Simulation summary

r2SCAN meta-GGA run on OsP₄ [P4₁2₁2], treated as non-magnetic finished: volume = 15.5 Å³ per atom
r2SCAN meta-GGA run on KScIr4P4 [P4/mmm] finished: volume = 17.5 Å³ per atom
r2SCAN+D4 run on PCl₅ [R3m] finished: volume = 29.2 Å³ per atom
r2SCANh run on CuLaOS [P4/nmm] finished: volume = 16.9 Å³ per atom [lab value: volume 17.00 Å³/atom (diffraction)]